When Hf3Si2 (P4/mbm) (no spin) is calculated with r²SCAN, the crystal density is 10.96 g/cm³, the E_coh per atom is 6.53 eV per atom and the electronic density of states at the Fermi level N(E_F) is 0.636 per eV per atom. Experiment gives Hf3Si2 (U3Si2 type, P4/mbm) a density of 10.92 g/cm³. When SrPd4Si (P6/mmm) is calculated with r²SCAN, the ΔE_f is -0.68 eV per atom. When ErPdCu4 (F-43m) is calculated with r²SCAN, the crystal density is 10.36 g/cm³, the energy relative to competing phases is -23 meV atom⁻¹ and the electronic density of states at the Fermi level N(E_F) is 0.62 per eV per atom. When the (1 0 0) Mg2Ir6B surface (Fm-3m) is calculated with r²SCAN, the work function is 4.04 eV. When K2SnAs2S6 (P-3) is calculated with HSE06 with spin-orbit coupling, the calculated electronic band gap is 1.94 eV. Experiment gives K2SnAs2S6 (P-3) an optical gap of 1.89 eV (at an unstated temperature, by diffuse reflectance, on a powder). When ordered ZnTe0.2S0.8 (I-4m2) is calculated with HSE06, the calculated minimum vertical gap between the valence and conduction bands is 2.20 eV. We ran HSEsol on CuGeAsSe (R3m) and found that its magnetic moment is 0.00 μB per atom. We ran GW (G0W0 from r²SCAN) on KC6O3NH4 (P2_1/c) and found that its calculated electronic band gap is 4.01 eV.